| compound | symmetry | method | result | experiment |
|---|---|---|---|---|
| cubic CdCsCl3 | - | LDA | formation energy -1.69 eV per atom | CdCsCl3 (6-layer polytype, P63/mmc): formation enthalpy = -873 kJ/mol (powder, 298.1 K, solution calorimetry) |
| In2Te | C2/m | HLE17 | computed band gap 0.00 eV | - |